- orthorhombic Ag2GeTe3 (space group Cmc21): SevenNet-0 (machine-learned potential) volume 32.3 Å³/atom
- monoclinic Al7NiRh2Ru4 (space group C2/m): MACE-MPA-0 (machine-learned potential) volume 13.3 Å³/atom
- tetragonal CoPtSi (space group P4/nmm): PET-OMat-S (machine-learned potential) volume 12.9 Å³/atom
- Ni2Co3Ru5 (space group Amm2), Amm2 order with 50% unlike pairs: PBEsol volume 11.8 Å³/atom
- orthorhombic Co3MnNi3Pt (space group Amm2): PBEsol volume 11.3 Å³/atom
- epsilon-Ti2N (space group P42/mnm), -1.2% biaxial strain in the (110) plane: SevenNet-l3i5 (machine-learned potential) volume 12.3 Å³/atom [lab value: unstrained Ti2N (P42/mnm): volume 12.37 Å³/atom (diffraction)]
- tetragonal MoRh2TaTi2 (space group P4mm): PBEsol volume 15.2 Å³/atom
- tetragonal Au6MgPd (space group I4/mmm), (001) in-plane biaxial strain of -0.8%: EAM (force field) volume 17.0 Å³/atom
- cubic Ba2BiO6Ta (space group Fm-3m), pressure: 10 GPa: revTPSS volume 15.0 Å³/atom
- BaAgGa3 (space group I4mm): PET-OMat-S (machine-learned potential) volume 23.9 Å³/atom
- tetragonal Ca2Ni2O5 (space group P4/mmm): HSEsol volume 10.6 Å³/atom
- trigonal InSSbSe2 (space group P3m1), +0.5% strain applied along the [11-20] axis: LDA volume 23.9 Å³/atom
- tetragonal AlCaNi2 (space group P4/mmm): r2SCAN volume 15.2 Å³/atom
- tetragonal Fe2PdRu9 (space group P4/mmm): PET-OMat-S (machine-learned potential) volume 13.4 Å³/atom
- hexagonal NbS (space group P-6m2): PBEsol volume 15.2 Å³/atom [lab value: volume 15.55 Å³/atom (diffraction)]
- tetragonal B2CPt2Y (space group I4/mmm), +1% strain applied along the [001] axis: PET-OMat-S (machine-learned potential) volume 13.0 Å³/atom
- tetragonal In3Ni4Ti (space group I4/mmm): PBEsol volume 14.4 Å³/atom
- tetragonal AuLiO4Sr2 (space group P4/mmm): HSE06 volume 13.9 Å³/atom
- hexagonal Ga3Rh2RuSc3 (space group P-62m): PBEsol volume 16.1 Å³/atom
- L21 AlNi2V: PET-OMat-S (machine-learned potential) volume 12.1 Å³/atom
- monoclinic Mo5Ni2Ru3 (space group Cm): PET-OMat-S (machine-learned potential) volume 14.2 Å³/atom
- tetragonal FeHf4Zn3 (space group P4/mmm), ferromagnetically ordered: r2SCAN volume 17.2 Å³/atom
- Zr4MoN4 (space group I4/m), +0.75% biaxial strain in the (001) plane: PBEsol volume 12.6 Å³/atom
- WNb3S7Te (space group Pm), -1.2% biaxial strain in the (001) plane: r²SCAN+rVV10 volume 19.9 Å³/atom
- tetragonal ordered Hf0.25Zr0.75Se2 (space group P-4m2): r2SCAN volume 24.0 Å³/atom
- AlNi6Ga (space group P4/mmm): r2SCAN volume 11.0 Å³/atom
- rhombohedral As7B3In4 (space group R3m): PET-OMAD-S (machine-learned potential) volume 21.6 Å³/atom
- cubic CuNb6Ni (space group Pm-3): PBEsol volume 16.1 Å³/atom
- rhombohedral Sn2Te6Ti (space group R-3), R-3 chemical order, 67% hetero-pairs: rev-vdW-DF2 volume 30.2 Å³/atom
- rhombohedral Sn3Te4 (space group R-3m), (0001) in-plane biaxial strain of +0.75%: LDA volume 31.0 Å³/atom
- monoclinic F3Ga4N3 (space group Cm): r2SCAN volume 11.1 Å³/atom
- tetragonal HgPb3Se4 (space group P4/mmm): BLYP volume 31.2 Å³/atom